Calculated properties

CaFe4Sb12 (Im-3) by MS2 => cell volume per atom 22 Å^3/atom
alpha-gallium nitride by PET-MAD (a learned potential that was trained on r2SCAN), at its own relaxed structure and not DFT's => cell volume per atom 11 Å^3/atom; vs experiment: volume = 11.52 Å³/atom (diffraction)
magnetite (iron(II,III) oxide) (Fd-3m) by vdW-DF3-opt2 => cell volume per atom 10 Å^3/atom; vs experiment: volume = 10.53 Å³/atom (8 K, diffraction)
monoclinic lithium azide (C2/m) by r2SCAN0 => cell volume per atom 11 Å^3/atom
berthierite (FeSb2S4) by r2SCAN+rVV10 => cell volume per atom 22 Å^3/atom; vs experiment: volume = 21.77 Å³/atom (diffraction)
Nb2CAs MAX phase by revPBE+D3 => cell volume per atom 14 Å^3/atom
2H-tin disulfide by vdW-DF-cx => cell volume per atom 23 Å^3/atom
orthorhombic CsDyCdSe3 (Cmcm) by optB86b-vdW => cell volume per atom 31 Å^3/atom; vs experiment: volume = 31.00 Å³/atom (153 K, diffraction)
A15 V3Ir (Pm-3n) by revPBE => cell volume per atom 14 Å^3/atom; vs experiment: volume = 13.70 Å³/atom (diffraction)
cubic Laves phase LuAl2 (Fd-3m) by HSE06 => cell volume per atom 20 Å^3/atom
hexagonal Mg3Cd (P6_3/mmc) by SCAN => cell volume per atom 21 Å^3/atom
tetragonal Ti2Ag (I4/mmm) by LAK => cell volume per atom 18 Å^3/atom
perovskite RbMnF3 (Pm-3m) by revPBE+D3 => cell volume per atom 16 Å^3/atom
monoclinic BaTe4O9 (C2/c) by BLYP => cell volume per atom 19 Å^3/atom; vs experiment: volume = 16.88 Å³/atom (293 K, diffraction)
perite PbBiO2Cl by HSE06 => cell volume per atom 20 Å^3/atom; vs experiment: volume = 19.49 Å³/atom (diffraction)
M-type hexaferrite BaFe12O19 by r2SCAN+D4 => cell volume per atom 11 Å^3/atom; vs experiment: volume = 10.75 Å³/atom (diffraction)